DFT results

PBEsol run on RuIr3 (Pm-3m) finished: volume per atom = 13.9 Å³/atom
PBEsol run on K4CuAgSbBi (Cm), +1% uniaxial strain along [001] finished: volume per atom = 33.2 Å³/atom
PBEsol run on VIn3O6 (R3), ↑↓↑↓ spin stacking of (10-10) planes finished: volume per atom = 12.0 Å³/atom
HSE06 run on Pb2CdBeSe4 (P3m1) finished: volume per atom = 29.9 Å³/atom
CHGNet 0.3.0 (machine-learned potential) run on orthorhombic ZnSiN2 (Pna21) finished: volume per atom = 10.6 Å³/atom
rVV10 run on PdNb2Se6 (C2/m), ε_biax = -0.5% in the (100) plane finished: volume per atom = 22.8 Å³/atom
SevenNet-l3i5 (machine-learned potential) run on tetragonal PbWO4, -0.5% strain applied along the [001] axis finished: volume per atom = 15.7 Å³/atom; vs observed: unstrained PbWO4 (I41/a): volume = 14.91 Å³/atom (1 K, diffraction)
PBEsol run on Zn3SSeTe (Imm2), -1.5% strain applied along the [010] axis finished: volume per atom = 22.9 Å³/atom
SevenNet-l3i5 (machine-learned potential) run on bcc Fe (Im-3m) finished: volume per atom = 11.5 Å³/atom; vs observed: volume = 11.78 Å³/atom (298 K, diffraction)
LAK run on Ti2Zr2O (P4/mmm), -0.8% biaxial strain in the (110) plane finished: volume per atom = 17.2 Å³/atom
AM05 run on SrPd4O8 (R-3m), ε_biax = -3% in the (0001) plane finished: volume per atom = 14.5 Å³/atom
rVV10 run on C8H8N2O2 (C2/c), at 1.5 GPa finished: volume per atom = 8.4 Å³/atom; vs observed: C8H8N2O2 (C2/c) at ambient pressure: volume = 9.64 Å³/atom (173 K, diffraction)
r2SCAN run on FeCo5Al4 (P4/mmm), at 10 GPa finished: volume per atom = 10.8 Å³/atom
PET-MAD-S 1.6 (machine-learned potential) run on CsMg2Zn2As3 (Pmmm) finished: volume per atom = 24.9 Å³/atom
PET-OMat-S (machine-learned potential) run on AgGaO2 (Pna21) finished: volume per atom = 14.2 Å³/atom; vs observed: volume = 13.59 Å³/atom (293 K, diffraction)
MACE-MPA-0 (machine-learned potential) run on RuCo6 (C2/m) finished: volume per atom = 11.4 Å³/atom
r2SCAN run on B20 CrGe (P213) (remark: doubtful) finished: volume per atom = 13.9 Å³/atom
rVV10 run on GaNF (C2/m) (remark: doubtful) finished: volume per atom = 18.9 Å³/atom
HSE06 run on Zr5SnN8 (F-43m) finished: volume per atom = 13.4 Å³/atom
r2SCAN run on Sr2LuInTe4 (P2/m) finished: volume per atom = 34.9 Å³/atom
PET-OMat-S+D3(BJ) (machine-learned potential) run on C6H4ClNO2 (P1), at 6 GPa finished: volume per atom = 8.7 Å³/atom; vs observed: C6H4ClNO2 (P1) at ambient pressure: volume = 11.08 Å³/atom (90 K, diffraction)
vdW-DF run on MnPtZn2 (I4/mmm), at 3 GPa finished: volume per atom = 14.5 Å³/atom
PET-OMAD-S (machine-learned potential) run on Si5Ge6C (Pm), at 3 GPa finished: volume per atom = 18.8 Å³/atom
PBEsol run on BaZrPbO5 (C2/c), ε_biax = -1% in the (100) plane finished: volume per atom = 16.2 Å³/atom